## Cs2PtH4 (I4/mmm)
DFT-HSE06 results
calculated direct band gap: 3.700 eV

## CsScSeTe (R3m)
DFT-HSE06 results
calculated direct band gap: 2.064 eV

## TiGeO4 (I-4m2), cell parameters taken from TiSnO4
r2SCANh+SOC results
calculated direct band gap: 3.503 eV

## Sc2Ge2S7 (C2/m)
DFT-HSE06 results
calculated direct band gap: 1.946 eV

## rock-salt GaN (Fm-3m), +4.5% isotropic strain within the (110) plane
DFT-r2SCAN results
calculated direct band gap: 2.069 eV
expt.: unstrained GaN (wurtzite, P63mc): band gap 3.5 eV

## In3Ga3AlAs7 (R3m), cell parameters taken from In3Ga3AlP7
DFT-HSE06 results
calculated direct band gap: 1.340 eV

## Li2HgSe (Fm-3m)
DFT-HSE06 results
calculated direct band gap: 0.189 eV

## ordered Sn0.75Si0.25O2 (C2/m)
HSE03+SOC results
calculated direct band gap: 3.000 eV

## PbTa2O6 (P4/mmm), +0.75% [001] uniaxial strain
DFT-HSE06 results
calculated direct band gap: 3.797 eV

## 2H-Si, -1.5% isotropic strain within the (10-10) plane
GFN1-xTB (tight binding) results
calculated direct band gap: 0.665 eV
expt.: unstrained Si (Fd-3m): smallest direct gap 3.4 eV (298 K, at Γ)

## AlGa2NAs2 (Imm2), +2.25% [100] uniaxial strain
r2SCAN+D3(BJ)-ATM results
remark: doubtful: the gap is so narrow that the bands may be crossed or inverted
calculated direct band gap: 0.137 eV

## Mg3V2O8 (Cmce), +1.2% [001] uniaxial strain
PBE0 results
calculated direct band gap: 5.750 eV
expt.: unstrained Mg3V2O8 (Cmce): optical gap 3.85 eV (fundamental absorption boundary, optical absorption)

## SnPbGe3Si3 (Pm)
DFT-HSE06 results
calculated direct band gap: 0.261 eV

## La4O4TeS (Cmmm), +1.6% isotropic strain within the (100) plane
r2SCAN+D4 results
calculated direct band gap: 2.775 eV

## ordered NaBa0.5Sr0.5As (P-4m2)
HISS results
calculated direct band gap: 2.034 eV
harmonic average of the effective mass of holes over crystal directions: 1.113 m0
shear modulus (VRH average): 14.65 GPa
VRH Young's modulus: 37.83 GPa
single-crystal elastic constant C11: 49.81 GPa
single-crystal elastic constant C12: 24.92 GPa

## ZrS2Br2 (C2/m), (001)-plane biaxial strain: +2%, cell clamped out of plane
r2SCAN+D3(BJ)-ATM results
calculated direct band gap: 1.715 eV

## luzonite-type In0.25Ga0.75N, -1% [110] uniaxial strain
MN15-L results
calculated direct band gap: 1.274 eV
expt.: In0.25Ga0.75N (alloy, P63mc): band gap 2.55 eV (film, 105 nm, 295 K, optical transmission)

## NiAs-type BaO
WC results
calculated direct band gap: 2.413 eV
expt.: BaO (NaCl type, Fm-3m): smallest direct gap 3.98 eV (single crystal, 2 K, direct gap at X point)

## MgSeO4 (I-4)
DFT-HSE06 results
calculated direct band gap: 6.301 eV

## Cs2SnZn2Te4 (C2/m)
HISS results
calculated direct band gap: 1.609 eV
harmonic average of the effective mass of holes over crystal directions: 0.706 m0

## ordered Sc0.8In0.2N (Immm)
DFT-r2SCAN results
calculated direct band gap: 1.214 eV

## ordered Mg0.25Zn0.75O (Cmmm), -3.6% uniaxial deformation along [100], cell otherwise fixed
DFT-HSE06 results
calculated direct band gap: 3.375 eV
expt.: Mg0.25Zn0.75O (alloy, wurtzite, P63mc): band gap 3.8 eV (film, 300 K, optical absorption)

## chalcopyrite CuInSe2, +0.8% isotropic strain within the (110) plane
r2SCAN0 results
calculated direct band gap: 1.713 eV
expt.: unstrained CuInSe2 (I-42d): band gap 1.0 eV

## ordered In0.25Ga0.5Al0.25As (Pmm2), +0.8% isotropic strain within the (100) plane
DFT-HSE06 results
calculated direct band gap: 1.147 eV
strain energy: 1.425 meV atom⁻¹
average in-plane stress (σxx + σyy)/2 (tensile > 0): 1.165 GPa

## Cs2SN2 (R-3m)
DD-r2SCANH results
calculated direct band gap: 2.627 eV

## Lu2PbI2 (R-3m), -0.75% isotropic strain within the (0001) plane
HISS results
calculated direct band gap: 1.252 eV

## KYS2 (P-3m1)
HISS results
calculated direct band gap: 4.593 eV

## InGa5P5As (P3m1)
DFT-PBEsol results
calculated direct band gap: 0.885 eV

## AgMgSbO4 (I-4)
DFT-HSE06 results
calculated direct band gap: 2.946 eV

## Al2BAs3 (I-4m2), pressurized to 2 GPa
rSCAN results
calculated direct band gap: 1.181 eV

## ordered CsAu3Se1.5S0.5 (Cm), cell parameters taken from Fr2Au6Se3S
RS-DDH results
calculated direct band gap: 2.767 eV

## CdGaSbTe (R3m)
evGW0@r2SCAN results
calculated direct band gap: 0.830 eV